{"formula": "C15 NbCo2", "sg": "Fd-3m", "xc": "GGA-PBEsol", "average volume per atom [Å³/atom]": 12.2, "expt.": "volume = 12.95 Å³/atom (diffraction)"}
{"formula": "In5P2As3", "sg": "No. 44", "case": "(010) biaxial strain, ε = -0.75%", "xc": "r²SCAN", "average volume per atom [Å³/atom]": 27.1}
{"formula": "AlB2P3", "sg": "No. 63", "xc": "rev-vdW-DF2", "average volume per atom [Å³/atom]": 17.6}
{"formula": "B4As3Sb", "sg": "No. 8", "case": "(001) biaxial strain, ε = -1%", "xc": "PET-MAD-S 1.6 (machine-learned potential)", "average volume per atom [Å³/atom]": 14.5}
{"formula": "fcc platinum", "xc": "r²SCAN", "average volume per atom [Å³/atom]": 15.4, "expt.": "volume = 15.08 Å³/atom (diffraction)"}
{"formula": "Sc2In3AlN6", "sg": "No. 6", "xc": "r²SCAN", "average volume per atom [Å³/atom]": 11.6}
{"formula": "alpha-germanium monotelluride", "sg": "No. 160", "xc": "PET-MAD-S 1.6 (machine-learned potential)", "average volume per atom [Å³/atom]": 27.8, "expt.": "GeTe (Fm-3m): volume = 27.16 Å³/atom (diffraction)"}
{"formula": "La3Ti2N3O4", "sg": "No. 119", "case": "under uniaxial strain of -1% in the [110] direction", "xc": "MACE-MPA-0 (machine-learned potential)", "average volume per atom [Å³/atom]": 13.4}
{"formula": "HfZrN2", "sg": "No. 166", "case": "(0001) biaxial strain, ε = -0.75%", "xc": "PET-OMAD-S (machine-learned potential)", "average volume per atom [Å³/atom]": 11.5}
{"formula": "CsCl-type LaZn", "sg": "Pm-3m", "xc": "GGA-PBE", "average volume per atom [Å³/atom]": 26.6, "expt.": "volume = 26.37 Å³/atom (diffraction)"}
{"formula": "YInGa2O6", "sg": "P-3m1", "xc": "PET-OMAD-S (machine-learned potential)", "average volume per atom [Å³/atom]": 11.9}
{"formula": "Al3PAsSb", "sg": "No. 8", "case": "(001) biaxial strain, ε = +1.5%", "xc": "SevenNet-l3i5 (machine-learned potential)", "average volume per atom [Å³/atom]": 25.2}
{"formula": "BiInS3", "sg": "No. 11", "xc": "PET-OMat-S (machine-learned potential)", "average volume per atom [Å³/atom]": 26.5}
{"formula": "PdNiPb", "sg": "No. 129", "xc": "GGA-PBEsol", "average volume per atom [Å³/atom]": 16.9}
{"formula": "Pb3Sn2Se2Te3", "sg": "I4mm", "case": "-1.5% uniaxial strain along [110]", "xc": "GGA-PBE", "average volume per atom [Å³/atom]": 32.3}
{"formula": "TaVN2", "sg": "P3m1", "case": "at 3 GPa", "xc": "GGA-PBEsol", "average volume per atom [Å³/atom]": 11.5}
{"formula": "BaSnHf2O6", "sg": "Pmm2", "xc": "r²SCAN", "average volume per atom [Å³/atom]": 14.3}
{"formula": "CoAg3", "sg": "No. 25", "case": "under uniaxial strain of +1.5% in the [100] direction", "xc": "GGA-PBEsol", "average volume per atom [Å³/atom]": 15.3}
{"formula": "SnSi5C6", "sg": "No. 156", "xc": "r²SCAN", "average volume per atom [Å³/atom]": 11.2}
{"formula": "ScAlN2", "sg": "P3m1", "xc": "GGA-PBE", "average volume per atom [Å³/atom]": 12.6}
{"formula": "copper peroxide", "sg": "No. 227", "case": "at p = 2 GPa", "xc": "SevenNet-0 (machine-learned potential)", "average volume per atom [Å³/atom]": 11.4, "expt.": "CuO2 (Fmmm) at ambient pressure: volume = 18.93 Å³/atom (diffraction)"}
{"formula": "InGaN2", "sg": "No. 8", "xc": "r²SCAN", "average volume per atom [Å³/atom]": 13.4}
{"formula": "MgZnSn2O6", "sg": "No. 6", "xc": "PET-OMAD-S (machine-learned potential)", "average volume per atom [Å³/atom]": 11.8}
{"formula": "LiInO2", "sg": "R-3m", "case": "-1.5% uniaxial strain along [0001]", "xc": "GGA-PBEsol", "average volume per atom [Å³/atom]": 10.8}
{"formula": "ZrHfS4", "sg": "No. 123", "xc": "GGA-PBE", "average volume per atom [Å³/atom]": 20.2}
{"formula": "Mn3Co3Pt2", "sg": "P4mm", "xc": "GGA-PBE", "remark": "not the ground state", "average volume per atom [Å³/atom]": 13.3}
{"formula": "NbMoSi4", "sg": "No. 67", "xc": "GGA-PBE", "average volume per atom [Å³/atom]": 14.2}
{"formula": "FeCo3", "sg": "Pm-3m", "xc": "WC", "average volume per atom [Å³/atom]": 10.7}
{"formula": "LiPdGa2", "sg": "No. 225", "xc": "LDA", "average volume per atom [Å³/atom]": 13.6, "expt.": "volume = 13.87 Å³/atom (diffraction)"}
{"formula": "In4AlSb5", "sg": "No. 8", "xc": "PET-OMAD-S (machine-learned potential)", "average volume per atom [Å³/atom]": 33.4}
{"formula": "Ag5NiSn2", "sg": "No. 25", "case": "under uniaxial strain of +1.6% in the [001] direction", "xc": "LDA", "average volume per atom [Å³/atom]": 16.7}
{"formula": "PtNiGe2", "sg": "Pmn21", "case": "-1% uniaxial strain along [010]", "xc": "GGA-PBEsol", "average volume per atom [Å³/atom]": 14.7}